First-principles data

Within PBEsol, bismuth selenide iodide (Pnma) is found to have a cell volume per atom of 32 A^3/atom. Experiment gives it a volume of 32.34 Å³/atom (293 K, diffraction).

ZnPd$_{2}$Y$_{3}$(10$\bar{1}$0) surface (P$\bar{3}$m1) (8.5 Å film) was studied in r²SCAN+rVV10, where its computed band gap equals 0.0 eV.

An Al-for-Mg substitution in Rh$_{6}$WMg (P4/mmm) (1 in 4) was studied in r2SCAN, where its a-axis lattice constant equals 5.427 Å, its c-axis length equals 3.816 Å, its doped-site bond distance d$_{avg}$, averaged over the 12 nearest neighbours equals 2.700 Å and its relative change in volume per atom equals -0.436 %.

Within PBEsol+DMFT, a (111) thin film of Mn$_{3}$Sb (about 9 Å thick, with Fe for the outermost Mn) is found to have a highest long-lived on-site d-electron moment in the paramagnetic (PM) phase of 2.389 Bohr magnetons and a maximum equal-time d-shell moment of 2.903 Bohr magnetons.

vanadium(II) oxide(11$\bar{2}$0) surface (R$\bar{3}$m) (5.3 Å film) was studied in PBEsol, where its near-Fermi-level density of states (DOS, window half-width ≈ 0.2 eV) equals 0.617 states/eV per atom, its DOS spin polarization near E$_{F}$ equals 15.25 % and its max. atomic spin moment m$_{s}$ equals 0.740 Bohr magnetons.

Within revTPSS, a Sc-for-Ge substitution in germanium(IV) selenide (I$\bar{4}$2d) (1 in 10) (remark: doubtful: it includes the strain energy of another functional's geometry) is found to have a substitutional energy of -1.6 eV.

Hf$_{2}$CN$_{4}$(10$\bar{1}$1) surface (P$\bar{3}$m1) (8.5 Å film) was studied in SevenNet-0 (machine-learned potential), where its surface energy per unit area equals 0.8 J m⁻².

The (11-20) surface of HfZr2MoC4 (R3m) (8.1 Å film) was studied in BLYP, where its near-Fermi-level density of states (DOS, window half-width ≈ 0.2 eV) equals 0.328 states/eV per atom.